Within DFT (LDA), ordered Sn0.125Si0.875C in P3m1 is found to have a computed energy gap of 0.58 eV.
Measurements on CrSi2 (P6422) find a highest zone-centre phonon of 456 cm⁻¹ (single crystal, 295 K, circularly polarised Raman). Within TPSS, chromium disilicide in P6422 (remark: without LO-TO splitting) is found to have a highest phonon wavenumber at q = 0 (without LO–TO splitting) of 488 1/cm.
HgS6Zn5 in P3m1 was studied in DFT (LDA), where its m_e* equals 0.15 m_e.
Within PBE+U, layered perovskite potassium tetrafluoronickelate(II) is found to have a net magnetization of 0.00 μB/atom.
ordered Cd0.5Hg0.5S in P-4m2 was studied in DFT (r2SCAN), where its volume equals 25.7 Å3/atom.
Within SevenNet-0 (machine-learned potential), Al2As3Ga in P3m1 (same cell size and shape as GaAl2P3) is found to have a C44 of 20.96 GPa, a ν_VRH of 0.393, a longitudinal sound speed in the polycrystalline material of 5.438 km s⁻¹, an aggregate shear-wave velocity V_S of 2.285 km s⁻¹ and a Debye characteristic temperature from elastic data of 279.5 K.
Within EAM (force field), FeNi2Pt in Pmma is found to have a minimum optical phonon frequency ω_min at the Γ point (imaginary modes negative) of 80.12 1/cm.
Cu2Br3I in P-6m2 was studied in SevenNet-0 (machine-learned potential), where its minimum optical phonon frequency ω_min at the Γ point (imaginary modes negative) equals 31.05 1/cm.
2H-silicon carbide (-0.5% isotropic strain within the (0001) plane) was studied in GFN1-xTB (tight binding), where its ΔE vs. the undeformed cell equals 0.875 meV per atom and its average in-plane normal stress (+ tensile, − compressive) equals -2.499 GPa.
ordered Mg0.5Cd0.5SnO3 in R3 (+1% isotropic strain within the (0001) plane) was studied in DFT (r2SCAN), where its computed energy gap equals 2.06 eV.
Within DFT (PBE), Au2In2O3Te3 in C2 is found to have a volume of 23.0 Å3/atom.
ordered Cd0.5Mg0.5Te in P3m1 was studied in DFT (LDA), where its volume equals 33.1 Å3/atom.
Experimentally, PbSnO3 (phase not stated) has a density of 8.1 g/cm³. Within DFT (PBE), lead metastannate in Amm2 is found to have a D_calc of 8.688 g/cc, a mean nearest-neighbor separation of 2.124 Å, a lattice parameter along the a axis of 4.123 Å, a b lattice parameter of 5.857 Å, a lattice parameter c of 5.919 Å and an avg. NN distance at the Sn site (6 neighbors) of 2.086 Å.
Within DFT (LDA), Al4Ge in R-3m is found to have a D_calc of 2.440 g/cc, a mean nearest-neighbor separation of 2.469 Å, a lattice parameter along the a axis of 8.482 Å, a lattice parameter c of 17.75 Å and an avg. NN distance at the Al site (6 neighbors) of 2.637 Å.
GaIn2N3 in Pm (uniaxial strain ε = +1.2% along [010]) was studied in GFN1-xTB (tight binding), where its volume equals 15.7 Å3/atom.
Within DFT (PBE), AlAsPdTi in Pmn21 (uniaxial strain ε = +1.6% along [010]) is found to have a volume of 17.2 Å3/atom.